We ran r2SCAN on Zn2TcO4 in C2221 and found that its volume is 10.9 Å³ per atom.
When FeBe3 in Pm-3m is calculated with r2SCAN, the volume is 8.5 Å³ per atom.
We ran r2SCAN on Bi4O7 in P-1 and found that its volume is 15.7 Å³ per atom. As measured, it has a volume of 15.47 Å³/atom (diffraction).
We ran r2SCAN+U on InAl2TiO6 in R-3 and found that its volume is 11.9 Å³ per atom.
When Ni3CuGe3Si in Pm is calculated with r2SCAN+rVV10, the volume is 13.2 Å³ per atom.
We ran r2SCAN on Li4CoFeS4 in P1 and found that its volume is 16.5 Å³ per atom.
We ran r2SCAN on Ag2Se in C2/m and found that its volume is 25.8 Å³ per atom. In the lab, Ag2Se (P212121) shows a volume of 19.86 Å³/atom (290 K, diffraction).
We ran r2SCAN+rVV10 on NiCo3S4 in P1 and found that its volume is 13.7 Å³ per atom.
We ran r2SCAN on Hf3Te in C2/m and found that its volume is 27.1 Å³ per atom.
We ran r2SCAN+U on LiCoBr2F in C2/m and found that its volume is 19.4 Å³ per atom.
We ran r2SCAN on GaTi3N4 in R3m and found that its volume is 10.0 Å³ per atom.
When NiCoSnS4 in Imma is calculated with r2SCAN+rVV10, the volume is 18.4 Å³ per atom.
We ran r2SCAN on Hf10MnSb5 in I422 and found that its volume is 21.0 Å³ per atom.
We ran r2SCAN+U on ScCrF5 in C2/c and found that its volume is 14.8 Å³ per atom.
When BaBi2SnS6 in P21/m is calculated with r2SCAN, the volume is 25.1 Å³ per atom.
When Fe2SBr2 in C2/m is calculated with r2SCAN+rVV10, the volume is 22.5 Å³ per atom.
We ran r2SCAN+rVV10 on Zn3ZrS5 in Pmn21 and found that its volume is 20.3 Å³ per atom.
When MnVF5 in C2/c is calculated with r2SCAN+U, the volume is 13.1 Å³ per atom.
When LiCo2Rh in Pm is calculated with r2SCAN, the volume is 11.9 Å³ per atom.
We ran r2SCAN on Ag2CdGeS4 in Pmn21 and found that its volume is 23.0 Å³ per atom.
When Mg2Zn2SiN4 in Pbca is calculated with r2SCAN, the volume is 12.2 Å³ per atom.
When NiCoScF7 in Pna21 is calculated with r2SCAN+U+rVV10, the volume is 11.0 Å³ per atom.
When AgBr in P63/mmc is calculated with r2SCAN+rVV10, the volume is 23.8 Å³ per atom. In experiments on AgBr (Fm-3m), the volume is 24.04 Å³/atom (diffraction).
We ran r2SCAN+U on Cr3Ti5O16 in Cm and found that its volume is 10.1 Å³ per atom.